Calculated properties

## MgZn3Se4 (space group I-42m, no. 121)
PBEsol results
atomic volume: 23.3 Å^3/atom

## fcc Al, at 3 gigapascals
rSCAN results
atomic volume: 15.5 Å^3/atom
observed: Al (Fm-3m) at ambient pressure: volume = 16.41 Å³/atom (diffraction)

## NaAgCl2 (space group P4/mmm, no. 123)
PET-OMAD-S (machine-learned potential) results
atomic volume: 20.8 Å^3/atom

## rock-salt TiN (space group Fm-3m, no. 225)
optB88-vdW results
atomic volume: 9.6 Å^3/atom
observed: volume = 9.51 Å³/atom (diffraction)

## ScAlN2 (space group P4/nmm, no. 129)
PBEsol results
atomic volume: 9.9 Å^3/atom

## zinc-blende CdTe
PBE results
atomic volume: 36.5 Å^3/atom
observed: volume = 34.01 Å³/atom (diffraction)

## YGaN2 (space group P3m1, no. 156), -1.5% (11-20) biaxial strain
PET-OMat-S (machine-learned potential) results
atomic volume: 15.0 Å^3/atom

## Heusler ScNi2Sn
MS2 results
atomic volume: 14.8 Å^3/atom
observed: volume = 15.10 Å³/atom (diffraction)

## HfTi2B6 (space group R-3m, no. 166)
PBEsol results
atomic volume: 8.9 Å^3/atom

## TaTiC (space group P3m1, no. 156)
PET-OMat-S (machine-learned potential) results
atomic volume: 13.6 Å^3/atom

## ZnSiN2 (space group P3m1, no. 156), -2% (0001) biaxial strain
PET-OMat-S (machine-learned potential) results
atomic volume: 10.4 Å^3/atom

## WSiC2 (space group P-4m2, no. 115)
SevenNet-0 (machine-learned potential) results
atomic volume: 11.5 Å^3/atom

## body-centered cubic Mo
LAK results
atomic volume: 16.4 Å^3/atom
observed: volume = 15.58 Å³/atom (diffraction)

## δ′-NbN, +2% (0001) biaxial strain
PBEsol results
atomic volume: 10.7 Å^3/atom
observed: unstrained NbN (P63/mmc): volume = 10.55 Å³/atom (diffraction)

## IrO2 (space group P42/mnm), at 4.5 GPa
PBEsol results
atomic volume: 10.4 Å^3/atom
observed: IrO2 (P42/mnm) at ambient pressure: volume = 10.68 Å³/atom (diffraction)

## CsCl-type LiAg
PBEsol results
atomic volume: 15.0 Å^3/atom
observed: volume = 15.90 Å³/atom (diffraction)

## Zn2SSe (space group P3m1)
PBE+D3(BJ) results
atomic volume: 21.0 Å^3/atom

## Mg2SnSSe2 (space group I4mm, no. 107)
PBEsol results
atomic volume: 21.8 Å^3/atom

## B2 RuGa (space group Pm-3m), at 3 GPa
LDA results
atomic volume: 12.9 Å^3/atom
observed: RuGa (Pm-3m) at ambient pressure: volume = 13.64 Å³/atom (diffraction)

## Cs2GeCl6 (space group Fm-3m, no. 225)
PET-OMAD-S (machine-learned potential) results
atomic volume: 29.6 Å^3/atom
observed: volume = 29.56 Å³/atom (diffraction)

## C (space group Fd-3m, no. 227), +1.6% (001) biaxial strain
r2SCAN results
atomic volume: 5.8 Å^3/atom
observed: unstrained C (Fd-3m): volume = 5.67 Å³/atom (323 K, diffraction)

## AlB2-type TiB2
PBE results
atomic volume: 8.6 Å^3/atom
observed: volume = 8.55 Å³/atom (diffraction)

## Co2ScSi2 (space group I4/mmm, no. 139)
rev-vdW-DF2 results
atomic volume: 13.5 Å^3/atom

## zinc-blende InP
PBEsol results
atomic volume: 25.4 Å^3/atom
observed: volume = 25.41 Å³/atom (diffraction)